BCl2O3RbZn2 [R32] by HSE06 hybrid DFT → calculated band gap 5.6 eV; vs expt.: optical gap = 6.26 eV (UV absorption)